Computed values

Hf3ZrAs2P2 in P3m1 was studied in r2SCAN meta-GGA, where its lightness in the CIE L*a*b* color space equals 74, its color coordinate a* equals -1, its color parameter b* equals 3 and its C* (CIELAB color) equals 3.
Within r2SCAN meta-GGA, CaGdAl$_3$O$_7$ in P2$_1$ is found to have a V$_{zz}$(Ca) of -4.04 ×10²¹ V/m², a quadrupole asymmetry parameter for calcium of 0.24, a Ca quadrupolar coupling constant C$_Q$ (absolute value) of 3.99 MHz, a highest ν$_{NQR}$(Ca) of 0.850 MHz, a V$_{zz}$(Gd) of -20.0 ×10²¹ V/m² and a quadrupole asymmetry parameter for gadolinium of 0.25.
Within r2SCAN meta-GGA, SrCaZnSi$_3$ in Fmmm is found to have a density of states at the Fermi energy of 0.37 per eV per atom.
Within r2SCAN+rVV10, CsTb$_2$Ag$_3$Se$_5$ in Cmcm is found to have a mean atomic volume of 26.0 Å3/atom. Measurements on it find a volume of 26.14 Å³/atom (diffraction).
Ba3Mn2O8 in R-3m was studied in r2SCAN+U, where its max. atomic-sphere spin moment m$_s$ equals 1.53 μ_B.
Within r2SCAN+rVV10, Rb$_6$I$_5$Br in C2/m is found to have a V$_{zz}$(Br) of 0.25 ×10²¹ V/m², a quadrupole asymmetry parameter for bromine of 0.25, a Br quadrupolar coupling constant C$_Q$ (absolute value) of 1.84 MHz and a highest ν$_{NQR}$(Br) of 0.932 MHz.
Within r2SCAN+rVV10, K$_3$LaAc$_2$S$_6$ in C2/m is found to have a mean atomic volume of 30.0 Å3/atom.
Within r2SCAN meta-GGA, Mg$_{14}$AgSn in P4/mmm is found to have a ρλ product along the least favorable axis of 12.8 ×10⁻¹⁶ Ω m².
Within r2SCAN meta-GGA, Y$_4$ZrIr$_5$ in P4/mmm is found to have a Bader partial charge averaged over Y sites of 1.69 e, a Bader partial charge averaged over Zr sites of 1.79 e and a Bader partial charge averaged over Ir sites of -1.71 e.
Within r2SCAN meta-GGA, TbTmAg2O4 in P-3m1 is found to have an in-plane electron effective mass m*$_{ab}$ of 0.87 mₑ and an electron mass parallel to the c-axis of 0.37 mₑ.
BaMg$_3$Pb$_2$ in C2/m was studied in r2SCAN meta-GGA, where its Bader partial charge averaged over Ba sites equals 1.27 e, its Bader partial charge averaged over Mg sites equals 1.25 e and its Bader partial charge averaged over Pb sites equals -2.51 e.
MgNb$_2$Ir$_2$ in P4/mbm was studied in r2SCAN meta-GGA, where its mean atomic volume equals 17.3 Å3/atom.